First-principles data

scandium vanadate (ScVO₄) [Cmcm, orthorhombic], (112) face by r²SCAN → ionisation energy 7.6 eV
Sr(IO3)2·H2O [P21/c] by r²SCAN0 (remark: without LO-TO splitting) → top zone-centre optical mode 3787 cm-1
Tb₃As₂S (010) surface [Immm, orthorhombic] by r²SCAN+rVV10 → workfunction 3.0 eV
La₃MgN [Pm-3m, cubic] by r²SCAN → density 5.43 g/cm^3, E_compound − E_competing phases -35 meV atom⁻¹, atomization energy per atom 4.37 eV per atom, DOS at EF 0.86 per eV per atom
chalcopyrite copper aluminum disulfide by HSE06 (remark: without LO-TO splitting) → top zone-centre optical mode 444 cm-1 [expt.: highest zone-centre phonon 446 cm⁻¹ (single crystal, 300 K, Raman scattering)]
ordered SrSe₀.₂₅S₀.₇₅ [C2/m, monoclinic] by DD-r²SCANH with spin-orbit coupling → DD-r2SCANH minimum direct gap minus fundamental gap 0.40 eV
Zn₂Al₂S₅ [P2₁, monoclinic] by full matrix elements in PBEsol, on HSE06's bands → μe from full e–ph matrix elements 240 cm²/(V s)
PrY₃Zn₂ [P4/mmm, tetragonal] by r²SCAN → enthalpy of formation -0.3 eV per atom